Simulation summary

At the DFT (r2SCAN) level, ordered Zr2Te2.5S0.5 (space group C2/m) ((010) plane strained biaxially by -3%) shows a lattice parameter a of 17.02 Å, a cell parameter along the b axis of 3.975 Å, a unit-cell edge length c of 7.771 Å, a crystal density of 6.694 g/cm3, an average nearest-neighbor distance ⟨d_NN⟩ of 2.708 Å and a d_min(S–first shell) of 2.491 Å.

At the rev-vdW-DF2 level, ScSb (scandium antimonide) (space group P2_13) shows a cell volume per atom of 23.4 A^3/atom. Experiment gives ScSb (Fm-3m) a volume of 24.87 Å³/atom (diffraction).

According to DFT (r2SCAN), ordered Al0.5Ga0.5N (space group P3m1) (-1.2% [11-20] uniaxial strain) has a hole effective mass (harmonic mean over directions) of 0.643 m_0, a strain energy of 1.655 meV/atom and a σ (uniaxial, tension positive) of -3.903 GPa.

According to DFT (r2SCAN), PtAu2InBi (space group P3m1) has a D(E) averaged from about 0.2 eV below to about 0.2 eV above E_F of 0.387 states/eV per atom.

According to MACE-MPA-0 (machine-learned potential), HfPt7 (space group I4/mmm) has a heat of formation of -0.57 eV per atom.

At the hybrid DFT (HSE06) level, AuSbSn (space group P2_13) ((001) plane strained biaxially by +2%) shows a computed energy gap of 0.00 eV.

According to hybrid DFT (HSE06), BaCuZn3 (space group Pm-3m) (remark: without LO-TO splitting) has a highest-frequency Γ mode without LO–TO splitting of 240 cm^-1.

At the DFT-PBEsol level, ordered In0.2Al0.8P0.8As0.2 (space group I-4) shows a polycrystalline transverse sound velocity of 3.598 km/s and a Debye temperature (elastic) of 427.1 K.